First-principles data

DFT-PBEsol gives Ga₄AlN₃P₂ (R3m, #160) a bulk modulus K of 125 GPa. TPSS predicts that a neutral O interstitial defect (Oᵢ) in Pt₂Al₃ (P3̄m1, #164) (30-atom simulation cell) has a density of states N(E) averaged over approximately E_F ± 0.4 eV of 0.207 states/eV per atom. DFT-PBEsol predicts that SiGe (Cm, #8) (biaxial ε_∥ = -1% in (101̄0) ∥ {211}_cubic) has a length of lattice vector a of 6.821 Å, a unit cell dimension b of 3.892 Å and a c lattice constant of 9.521 Å. DFT-PBE predicts that B2 RuAl has a volume of 13.5 Å3/atom. As measured, it has a volume of 13.39 Å³/atom (diffraction). DFT-PBEsol gives a neutral Nb vacancy defect (Vac_Nb) in TaNbMn₄ (F4̄3m, #216) (24-atom simulation cell) an average outward displacement of the defect's nearest neighbors of -0.054 Å and a max. displacement of host atoms of 0.142 Å. MACE-MPA-0 (machine-learned potential) gives KNbS₂ (P6₃/mmc, #194) a ΔE_f of -1.20 eV per atom. DFT-PBEsol predicts that a (101̄0)-oriented Sc₂AlN₃ surface (P3̄m1, #164) (8.0 Å thick) has an ionisation energy of 3.93 eV. PBE+D3(BJ) predicts that a 2D sheet of epsilon-InSe (number of layers: 3) has a calculated direct band gap of 0.883 eV. In experiments on InSe (P-6m2), the optical gap is 2.84 eV (film, 1 layer, 300 K, photoluminescence).